Simulation summary

1. monoclinic Cd2MnTe3 [Cm]: PET-OMat-S (machine-learned potential) average volume per atom 34.8 Å^3/atom
2. trigonal ordered Ge0.25Si0.75 [P3m1], +2% (10-10) biaxial strain: DFT (PBE) average volume per atom 21.9 Å^3/atom
3. rhombohedral NaCrSe2 [R-3m]: DFT-LDA average volume per atom 19.5 Å^3/atom; vs measured: volume 20.34 Å³/atom (4 K, diffraction)
4. orthorhombic Sr2PtO2S2 [Imm2], ε_[001] = +1%, uniaxial: MACE-MPA-0 (machine-learned potential) average volume per atom 19.9 Å^3/atom
5. VWO5 [I4mm], at 3 GPa: SevenNet-l3i5 (machine-learned potential) average volume per atom 17.1 Å^3/atom
6. hexagonal Ta2VN3 [P-6]: DFT (PBE) average volume per atom 10.8 Å^3/atom
7. CdSnO2 [P4mm], at 1.5 GPa: PET-OMat-S+D3(BJ) (machine-learned potential) average volume per atom 16.0 Å^3/atom
8. monoclinic CoPS3 (cobalt phosphorus trisulfide) [C2/m]: rVV10 average volume per atom 18.1 Å^3/atom